Calculated properties

- tetragonal BaTe$_2$ (space group I4/mcm, no. 140): r²SCAN magnetic moment 0.00 μB/atom
- tetragonal V$_2$FeB$_2$ (space group P4/mbm, no. 127): r²SCAN mass per unit volume 6.35 g/cm³, ΔE vs. competing phases 51 meV per atom, cohesive energy E$_c$ 5.96 eV per atom, DOS(E$_F$) 0.40 per eV per atom
- monoclinic Ag$_2$VO$_2$(PO$_4$) (space group C2/m, no. 12): r²SCAN mean atomic volume 12.2 Å³ per atom; vs lab value: volume 12.33 Å³/atom (diffraction)
- hexagonal Ti$_4$SnC$_2$S (space group P$\bar{6}$m2, no. 187): r²SCAN mass per unit volume 5.56 g/cm³, ΔE vs. competing phases -1 meV per atom, cohesive energy E$_c$ 6.14 eV per atom, DOS(E$_F$) 0.45 per eV per atom
- CaCO$_3$-IIIb (space group P$\bar{1}$, no. 2): r²SCAN magnetic moment 0.00 μB/atom
- tetragonal La$_2$Be$_2$TiO$_7$ (space group P$\bar{4}$2$_1$m, no. 113): r²SCAN enthalpy of formation -3.42 eV per atom
- rhombohedral LaYSe$_2$ (space group R$\bar{3}$m, no. 166): r²SCAN magnetic moment 0.00 μB/atom
- monoclinic Ag$_3$Hg(PO$_4$)$_2$ (space group C2/m, no. 12): r²SCAN mean atomic volume 12.8 Å³ per atom
- cubic Cd$_2$CrO$_4$ (space group Fd$\bar{3}$m, no. 227): r2SCAN+U calculated min. direct gap 1.03 eV
- tetragonal NaLi$_2$AlF$_6$ (space group P4$_2$/n, no. 86): an optimally tuned hybrid (PBE-based) calculated smallest vertical gap minus fundamental gap at the optimally tuned hybrid level 0.13 eV, tuned short-range exact-exchange admixture 47.9 %, ⟨r²⟩ − ⟨r⟩² of the Wannier function used for tuning 0.60 Å²
- LaPt2Au3 (space group P6/mmm), no spin: r²SCAN shear modulus 49 GPa, E 131 GPa
- trirutile CoTa$_2$O$_6$: a Pourbaix diagram (r2SCAN+U, with tabulated energies of ions and oxides) max. dissolved or volatilized atom fraction (O and H not counted, pH 0, E = 1.23 to 1.8 V) 33 %, PBR based on oxygen-containing solid products at the largest decomposition driving force (pH 0, 1.23 to 1.8 V) 0.8, worst-case Pourbaix instability (pH = 0, E = 1.23 to 1.8 V) 0.07 eV per atom
- beta-Na₂ThF₆: DD-r2SCANH with spin-orbit coupling offset of the lowest direct gap above the band gap computed with DD-r²SCANH 0.11 eV
- orthorhombic LuUSe$_4$ (space group Imm2, no. 44): r²SCAN magnetic moment 0.00 μB/atom
- orthorhombic Mn$_5$(NH$_3$)$_2$Se$_5$ (space group Imm2, no. 44): r2SCAN+rVV10 calculated min. direct gap 2.33 eV
- orthorhombic CsSH (space group Pnma, no. 62): r²SCAN enthalpy of formation -0.94 eV per atom; vs lab value: CsSH (Pm-3m): formation enthalpy -263.2 kJ/mol
- monoclinic BaCu$_2$Sn$_2$ (space group C2/m, no. 12), compare: mixture: GGA-PBE DFT-PBE atomic volume 24.67 Å³ per atom, formation energy (DFT-PBE) -0.354 eV per atom
- rhombohedral Ca$_2$Pd$_3$Ga (space group R$\bar{3}$m, no. 166): r²SCAN mass per unit volume 6.93 g/cm³, ΔE vs. competing phases -49 meV per atom, cohesive energy E$_c$ 4.03 eV per atom, DOS(E$_F$) 0.41 per eV per atom
- Pb₂CdWO₆ (space group Fm3̄m): r²SCAN enthalpy of formation -1.66 eV per atom
- triclinic (SCl$_2$)(POCl$_3$) (space group P$\bar{1}$, no. 2), anion: Cl: r2SCAN+D4 reaction energy for hydrolysis to HCl -0.72 eV per H₂O
- orthorhombic CsInSnCl$_6$ (space group Pna2$_1$, no. 33): HSEsol calculated band-gap energy 4.13 eV
- cubic PdAsSe (space group P2$_1$3, no. 198): GGA-PBE mean atomic volume 19.6 Å³ per atom; vs lab value: volume 18.87 Å³/atom (diffraction)
- BaSr4O5 (space group I4/mmm): r2SCAN+rVV10 mean atomic volume 17.9 Å³ per atom
- rhombohedral YFe$_2$O$_4$ (space group R$\bar{3}$m, no. 166): r2SCAN+U highest magnetic moment on any atom 3.62 μB, net magnetization 0.00 T, magnitude of the spin polarization at the Fermi level 0.0 %, energy by which FM order is favored over the best competing order -9 meV per magnetic atom
- tetragonal LuOCl (space group P4/nmm, no. 129): r²SCAN mean atomic volume 16.1 Å³ per atom
- orthorhombic CoBe$_2$ (space group Cmcm, no. 63): r²SCAN magnetic moment 0.00 μB/atom
- monoclinic Li$_3$Ni$_2$CoO$_6$ (space group C2, no. 5): r²SCAN calculated band-gap energy 0.58 eV
- tetragonal LiCaSb (space group P4/nmm, no. 129): GGA-PBE mass per unit volume 3.71 g/cm³, ΔE vs. competing phases 20 meV per atom, cohesive energy E$_c$ 3.00 eV per atom
- tetragonal BaCu$_2$SiP$_3$ (space group P4$_2$/mmc, no. 131): r²SCAN magnetic moment 0.00 μB/atom
- monoclinic BaBiAuO$_2$ (space group P2$_1$/m, no. 11): r2SCAN+rVV10 magnetic moment 0.00 μB/atom
- tetragonal BaMo$_2$As$_2$ (space group I4/mmm, no. 139): r²SCAN magnetic moment 0.00 μB/atom
- Na2O (space group Fm-3m): DD-RSH-CAM calculated DD-RSH-CAM minimum direct gap minus fundamental gap 0.00 eV